Simulation summary

Ga₂Al₂PSb₃ (No. 6)
functional: PBE+D3
remark: doubtful: it includes the strain energy of another functional's geometry
formation enthalpy: -0.2 eV atom⁻¹

MoGeSi (No. 107), uniaxial strain ε = +4.5% along [110]
functional: PET-OMAD-S (machine-learned potential)
total energy per atom referenced to zero strain: 28.95 meV atom⁻¹
uniaxial stress (tension positive): 14.13 GPa

3R-molybdenum(IV) sulfide, -2% biaxial strain parallel to (0001)
functional: GW (G0W0@PBE)
calculated E_gap: 1.3 eV

Na₂KS₃ (No. 38)
functional: HSE06@PBE
calculated E_gap: 2.2 eV

rutile MoO2 (P42/mnm)
functional: PBE
D(E) averaged from about 0.2 eV below to about 0.2 eV above E_F: 0.304 states/eV per atom
spin polarisation near the Fermi level: 66.81 %

diamond cubic Si (Fd-3m)
functional: PBEsol
density: 2.325 g/cc
mean nearest-neighbor separation: 2.353 Å
a-axis lattice constant: 5.434 Å
shortest Si nearest-neighbor distance: 2.353 Å
experimental value: density 2.33 g/cm³ (bulk), a = 5.431 Å (crystalline)

In3AlO6 (R32), R3 order with 38% unlike pairs
functional: PBE
total energy with respect to the R3 configuration with 50% unlike-atom pairs: 2.502 meV atom⁻¹

LiInCl₂ (No. 123)
functional: PBEsol
m_e*: 0.39 m_0

NaCl-type indium(III) phosphide
functional: PBEsol+D3
mean atomic volume: 20 Å³/atom
experimental value: InP (F-43m): volume 25.03 Å³/atom (diffraction)

indium(III) nitride (No. 216), -1.6% biaxial strain parallel to (001)
functional: GFN1-xTB (tight binding)
mean atomic volume: 17 Å³/atom
experimental value: unstrained InN (P63mc): volume 15.39 Å³/atom (diffraction)

HgBeS₂ (No. 156)
functional: PBEsol
directional harmonic mean hole mass ⟨1/m_h*⟩⁻¹: 0.355 m_0
Voigt–Reuss–Hill shear modulus: 29.37 GPa
modulus of elasticity (Hill average): 77.28 GPa
C11: 92.11 GPa
C12: 45.62 GPa

Cs2PbSnI6 (P4/m), at 4 GPa
functional: LDA
calculated E_gap: 0.0 eV
experimental value: CsPb0.5Sn0.5I3 (alloy, Pnma): band gap 1.34 eV (film, optical absorption)